LaYTa2O8 [I-4, No. 82] by GGA-PBEsol => volume 13 Å³/atom
HfTe5 [Cmcm] by r2SCAN+D3(BJ) => formation energy -0.5 eV/atom
Tl2TeCl4Br2 [I4/mmm, No. 139] by HSE => density 4.833 g/cm³, mean distance to the nearest neighbour 2.818 Å, lattice constant a 7.333 Å, lattice constant c 10.71 Å, mean distance from the Te site to its 6 nearest neighbours 2.584 Å
HfFeMg4 [F-43m, No. 216] by HISS (remark: not the ground state) => largest spin moment on one atom 3.430 μB
VTe2 [P-6m2, No. 187], non-spin-polarized by r2SCAN+rVV10 => volume 26 Å³/atom; vs lab value: VTe2 (C2/m): volume = 24.47 Å³/atom (diffraction)
Y2Pt [Pnma, No. 62] by OFR2 => density of states within about 0.4 eV of the Fermi level 0.944 states/eV per atom
K2Ti2O5 [C2/m, No. 12] by MACE-MPA-0 (machine-learned potential) => formation energy -2.8 eV/atom
HfAgZn2 [Fm-3m, No. 225] by rSCAN => formation energy -0.1 eV/atom
LiNbPt2 [P4/mmm] by SCAN+rVV10 => formation energy -0.8 eV/atom
CaCo2AsP [I4mm] by AM05 => density of states within about 0.2 eV of the Fermi level 0.603 states/eV per atom, spin polarisation near the Fermi level 23.69 %, largest spin moment on one atom 0.543 μB
TiMn2Al [P4/mmm, No. 123] by PBEsol+DMFT => largest lasting moment of a d shell in the paramagnet 1.332 μB, largest instantaneous moment of a d shell 2.292 μB, mass enhancement of the quasiparticles 2.709
Nb2C [P-3m1, No. 164], +2.4% shear deformation between [1-100] and [11-20] by PET-OMat-S (machine-learned potential) => energy relative to the unstrained cell 3.428 meV/atom, shear stress 3.151 GPa